MgYNi4 in F-43m by r2SCAN meta-GGA → mean density of states in a window of roughly ±0.4 eV centred on EF 0.799 states/eV per atom
Pt4AuSn(001) surface in P21/m, #11, slab thickness = 20.8 Å by r2SCAN+SOC → mean density of states in a window of roughly ±0.2 eV centred on EF 0.625 states/eV per atom
Zr4NbZn5 in P4/mmm, #123, neutral zinc vacancy (site 1 of 3), 40 atoms per supercell, pure elements as reference by HSE06 hybrid DFT (remark: doubtful: it includes the strain energy of another functional's geometry) → energy of formation 1.99 eV
Zr2GeSiO8 in C2 by r2SCAN meta-GGA (remark: doubtful) → directional harmonic mean hole mass ⟨1/mh*⟩⁻¹ 2.921 m_0
SnPtSe4 in P-3m1, Bi substituting for Se (site 4 of 4), 1 in 24 by SCAN+rVV10 → mean density of states in a window of roughly ±0.4 eV centred on EF 0.259 states/eV per atom
X2 phase Y2SiO5 by MS0 (remark: doubtful: it includes the strain energy of another functional's geometry) → formation energy -3.61 eV per atom [measured: formation enthalpy = -2868 kJ/mol (high-temperature drop solution calorimetry)]
GaAl2N2As in P1, #1, neutral aluminum-on-arsenic antisite defect (site 2 of 2), 24 atoms per supercell, pure elements as reference by PET-OMAD-S (machine-learned potential) → energy of formation 2.57 eV
Ca2PdPt5Al4 in Cmmm, #65 by r2SCAN meta-GGA → arithmetic mean of the Voigt and Reuss shear moduli 73.76 GPa, Young's modulus (Voigt–Reuss–Hill average) 188.5 GPa, alloy formation enthalpy from the P6/mmm parent compounds CaPt3Al2 and CaPd3Al2 -4.854 meV atom⁻¹, VRH Poisson's ratio 0.278, aggregate compressional wave velocity VP 4.905 km/s, polycrystalline transverse sound velocity 2.721 km/s